Calculated properties

HSE06@PBE gives Mg2SnSiN4 [Pc, monoclinic] a computed E_g of 3.59 eV. r2SCAN+rVV10 predicts that lithium iron arsenide (LiFeAs) [P4/nmm, tetragonal] (remark: doubtful) has a computed E_g of 0.00 eV. GGA-PBE predicts that the (10-10) surface of CaCdPb [P-62m] (13.3 Å film) has a computed E_g of 0.00 eV. In experiments on SiO2 (P3221), the optical gap is 8.5 eV (the onset of absorption, not the exciton's peak, at 80 K, by optical absorption, on a single crystal). PBE0@PBE predicts that the (0001) surface of alpha-quartz silica [P3_121, trigonal] (d_slab = 7.4 Å) has a computed E_g of 6.18 eV. LDA predicts that Fe2Co5 [C2/m, monoclinic] has a computed E_g of 0.00 eV. As measured, BN (P-6m2) has an optical gap of 5.83 eV (film, 1 layer, UV-vis absorption). r²SCAN predicts that a 2D slab of boron nitride (BN) [P-6m2, hexagonal] (2-layer slab) has a computed E_g of 5.07 eV. Experiment gives Te (P3121) a band gap of 0.33 eV (hexagonal). HSE06@PBE gives trigonal Te [P3121] a computed E_g of 0.57 eV. r2SCAN0 gives the (11-20) surface of YAlInN3 [P3m1, trigonal] (d_slab = 9.7 Å) a computed E_g of 2.29 eV. GGA-PBEsol predicts that the (11-20) surface of AuCuSn2 [P-6m2, hexagonal] (d_slab = 10.6 Å) has a computed E_g of 0.00 eV. GW (G0W0@PBEsol) predicts that In2Al2P3As [Amm2, orthorhombic] has a computed E_g of 1.86 eV. GGA-PBEsol gives the (100) surface of Tl2NiSnTe4 [I-42m] (8.4 Å film) a computed E_g of 0.00 eV. In the lab, bulk NaBi (P4/mmm) shows a band gap of 0 eV (a metal, no gap). GGA-PBEsol gives the (110) surface of CuAu-type NaBi (d_slab = 4.9 Å) a computed E_g of 0.00 eV. HSE06@PBE gives Al4SnSiO10 [Amm2] a computed E_g of 5.50 eV. r2SCAN+rVV10 gives Hf2Ta3C5 [I4/mmm, tetragonal] a computed E_g of 0.00 eV. HSE gives the (11-20) surface of CdZnSeTe [R3m, rhombohedral] (d_slab = 4.3 Å) a computed E_g of 2.97 eV. optB88-vdW predicts that the (110) surface of ZrTiSi4 [F222] (8.6 Å film) has a computed E_g of 0.00 eV. HSEsol predicts that the (11-20) surface of NaBeAs [P6_3/mmc, hexagonal] (d_slab = 7.6 Å) has a computed E_g of 2.26 eV. In experiments on bulk PdSe2 (layered pentagonal, Pbca), the band gap is 0.49 eV (300 K, photoconductor spectral response). PW91 gives the (100) surface of pyrite-type palladium diselenide (d_slab = 12.6 Å) a computed E_g of 0.00 eV. GGA-PBEsol gives BeCdZnSe3 [P3m1, trigonal] a computed E_g of 1.07 eV. GGA-PBE gives a sheet of SbVSe4 a computed E_g of 0.00 eV. HSE gives BAl4As3Sb2 [Cm, monoclinic] (remark: doubtful: the step to a band edge, which was taken from another method's bands, may not hold here) a computed E_g of 0.00 eV. PBE+D3 predicts that a 2D slab of Al2SeS [R3m, rhombohedral] (2-layer slab) has a computed E_g of 1.68 eV. HSE03 gives the (11-20) surface of Al2PAs [R3m, rhombohedral] (d_slab = 7.9 Å) a computed E_g of 1.77 eV. Experimentally, bulk GeTe (R3m) has an optical gap of 0.5 eV. RPBE predicts that the (11-20) surface of alpha-germanium telluride (d_slab = 12.5 Å) has a computed E_g of 0.63 eV.